Simulation summary

compound & space group & theory & remark & formation energy [eV/atom] & experiment \\
\hline
TiTe3 & P21/m & r2SCAN & doubtful: it includes the strain energy of another functional's geometry & -0.56 & - \\
B19 VPt & Pmma & HSE06 & - & -0.61 & - \\
Li2AlF6 & P-3m1 & SevenNet-l3i5 (machine-learned potential) & - & -2.85 & - \\
Ca2 Mg1 Se3 & No. 9 & MACE-MPA-0 (machine-learned potential) & - & -1.59 & - \\
Co6 Ga1 Ge4 Zn1 & No. 191 & LDA & doubtful: it includes the strain energy of another functional's geometry & -0.24 & - \\
In4 P3 Sb1 & No. 121 & rev-vdW-DF2 & doubtful: it includes the strain energy of another functional's geometry & -0.14 & - \\
Cl1 F5 Si2 & No. 107 & LDA & doubtful: it relaxed to a cell whose proportions differ from the given one's by over 8% & -2.48 & - \\
H1 I1 N2 Sr4 & No. 166 & HSE06 & - & -0.88 & - \\
V2CSb & P63/mmc & r2SCAN & - & -0.37 & - \\
Co2 Nb1 Rh1 & No. 123 & PBEsol & - & -0.31 & - \\
La5 O12 Sc2 Y1 & No. 1 & LDA & doubtful: it includes the strain energy of another functional's geometry & -3.77 & - \\
C3 Mg1 N6 Zn2 & No. 12 & PET-OMat-S (machine-learned potential) & - & -0.29 & - \\
Cu2InAlSe4 & I-4 & vdW-DF3-opt2 & - & -0.50 & - \\
Cd4 S1 Se3 & No. 156 & MS-PBEl & doubtful: it includes the strain energy of another functional's geometry & -0.58 & - \\
sodium azide (NaN$_{3}$) & No. 123 & LDA & - & -0.29 & NaN3 (R-3m): formation enthalpy = 21.25 kJ/mol (thermochemical measurement) \\
Rh3 Sn1 & No. 194 & r2SCAN+rVV10 & - & -0.29 & - \\
Ni1 Ru1 Si2 & No. 8 & RPA@r2SCAN & - & -0.43 & - \\
Mg2 Pd1 & No. 140 & TPSS & - & -0.48 & - \\
S4 Si1 Sr2 & No. 11 & r2SCAN & - & -1.84 & - \\
Ag2 Cu1 Pt3 & No. 164 & PET-OMAD-S (machine-learned potential) & - & -0.07 & - \\
Au4 Cs3 K1 & No. 221 & LDA & - & -0.08 & - \\
Fe2 Mn1 Rh1 & No. 139 & MACE-MPA-0 (machine-learned potential) & - & 0.00 & - \\
Hf1 O8 Ti1 Zr2 & No. 44 & PBEsol & - & -3.36 & - \\
Br3 Cl1 Cs1 Mg1 Rb1 & No. 44 & r2SCAN & - & -2.08 & - \\
C3 Hf1 V1 W1 & No. 164 & PET-OMAD-S (machine-learned potential) & - & -0.46 & - \\
RuCo2Si3 & P4/mmm & PBEsol & - & -0.58 & - \\
Br1 Cl5 In1 Li1 Na2 & No. 1 & PBEsol & - & -1.56 & - \\
Pd1 Sb1 Ti6 & No. 200 & PBEsol & - & -0.42 & - \\
ZrSn2S2Se4 & P3m1 & HSE06+D3(BJ) & - & -0.89 & - \\
RhBiS & P213 & r2SCAN & - & -0.51 & - \\
Ti3Ge5As & C2 & PBEsol & - & -0.55 & - \\
Au3 Cu3 Hf3 Ti1 Zr2 & No. 35 & PBEsol & doubtful: it relaxed to a cell whose proportions differ from the given one's by over 8% & -0.35 & - \\